First-principles data

mTASK run on CsGeSbCl6 [P312] finished: calculated minimum vertical band gap = 4.386 eV
DFT (LDA) run on TaAlB [Cmcm], lattice parameters set to MoAlB values finished: DOS within ~0.2 eV of E_F = 0.345 states/eV per atom
DFT (r2SCAN) run on mercury(II) telluride [F-43m], +3% strain applied along the [111] axis (remark: without LO-TO splitting) finished: ω_max(Γ) = 98 cm-1 [observed: HgTe (zinc blende, F-43m): highest zone-centre phonon 116 cm⁻¹ (film, 1.5 K, resonant Raman scattering)]
DFT (r2SCAN) run on Rb4HgP2 [R-3m] finished: average volume per atom = 40.2 A^3/atom
hybrid DFT (HSE06) run on KBaHgSb [F-43m] finished: calculated minimum vertical band gap = 1.650 eV
rSCAN run on SnSiGe2 [R3m] finished: DOS within ~0.2 eV of E_F = 0.022 states/eV per atom
PET-OMat-S (machine-learned potential) run on IrPt2Ag [Pmmm] finished: arithmetic mean of the Voigt and Reuss shear moduli = 69.12 GPa, polycrystalline Young's modulus (Hill) = 186.1 GPa, Hill-averaged Poisson ratio = 0.346, speed of sound (longitudinal, polycrystalline) = 4.020 km/s, polycrystalline transverse sound velocity = 1.949 km/s, θ_D from the mean sound velocity = 260.1 K
HSE06+D3(BJ) run on carborundum [Cmmm], under an applied pressure of 6 GPa finished: average volume per atom = 13.5 A^3/atom [observed: SiC (24-layer polytype, R3m) at ambient pressure: volume 10.37 Å³/atom (diffraction)]
PBEsol+DMFT run on W2Ru3Ag3 [Amm2] finished: largest lasting magnetic moment of any d shell in the paramagnetic regime = 0.096 Bohr magnetons, highest instantaneous on-site magnetic moment of the d electrons = 1.543 Bohr magnetons, m*/m_band = 1.083
Stillinger-Weber (force field) run on Zn6SeSTe4 [I222], -0.8% biaxial strain parallel to (010) (remark: doubtful: it relaxed to a cell whose proportions differ from the given one's by over 8%) finished: lowest Γ-point phonon frequency excluding acoustic modes (imaginary reported as negative) = 49.34 cm-1
hybrid DFT (HSE06) run on RbLi2BN2 [I4/mmm] finished: calculated minimum vertical band gap = 4.851 eV
DFT (PBEsol) run on GaAl2PAs2 [P3m1], under an applied pressure of 2 GPa finished: lowest Γ-point phonon frequency excluding acoustic modes (imaginary reported as negative) = 57.35 cm-1, Tr(κ_L)/3 at 300 K = 30.45 W m⁻¹ K⁻¹, phonon thermal conductivity perpendicular to the c-axis at 300 K = 34.23 W m⁻¹ K⁻¹, κ_L along the c axis at 300 K = 22.89 W m⁻¹ K⁻¹, orientation-averaged phonon thermal conductivity at 300 K for isotopically pure material = 30.75 W m⁻¹ K⁻¹
MS1 run on RuIrGa2 [P4/mmm] finished: average volume per atom = 13.5 A^3/atom
PET-OMat-S (machine-learned potential) run on Ti2PtSi2 [P4/mbm] finished: formation energy = -0.90 eV per atom
SevenNet-0 (machine-learned potential) run on YCd2SbO6 [R3] finished: C44 = 63.39 GPa, Hill-averaged Poisson ratio = 0.321, speed of sound (longitudinal, polycrystalline) = 5.869 km/s, polycrystalline transverse sound velocity = 3.011 km/s, θ_D from the mean sound velocity = 419.7 K
DFT (PBEsol) run on LiTi2IO6 [R3] finished: C33 = 156.9 GPa, C44 = 80.20 GPa, Hill-averaged Poisson ratio = 0.321, speed of sound (longitudinal, polycrystalline) = 6.325 km/s, polycrystalline transverse sound velocity = 3.248 km/s, θ_D from the mean sound velocity = 485.4 K
HSE12 run on Ag2HgGeSe3Te [Cm] finished: m_e* = 0.09 m0
LAK run on Na2TlInBr4 [P2/m] finished: orientationally averaged effective hole mass (harmonic average) = 0.941 m0
DFT (PBEsol) run on Mn6Al2GaSi3 [Immm] finished: incompressibility = 177 GPa
AM05+U run on LuMn2Sb2 [P-3m1] finished: DOS within ~0.2 eV of E_F = 0.705 states/eV per atom, largest atomic spin magnetic moment = 3.373 Bohr magnetons
DFT (PBEsol) run on Sr2YS3 [P-3m1], lattice parameters set to Ca2YS3 values finished: phonon resistivity ρ_ph perpendicular to c at T = 300 K = 17.07 μΩ-cm, e-ph resistivity at 300 K (I ∥ c) = 63.03 μΩ-cm, electron-phonon coupling constant λ = 0.211, electronic mean free path at T = 300 K = 12.37 nm
DFT (PBEsol) run on Ag5Sn [R32], +1.2% biaxial strain parallel to (10-10) finished: lowest Γ-point phonon frequency excluding acoustic modes (imaginary reported as negative) = 62.29 cm-1
DFT (LDA) run on As4Se5 [P21/m], under an applied pressure of 6 GPa finished: average volume per atom = 21.3 A^3/atom
DFT (r2SCAN) run on ZrTiSi2O8 [C222] finished: average volume per atom = 10.7 A^3/atom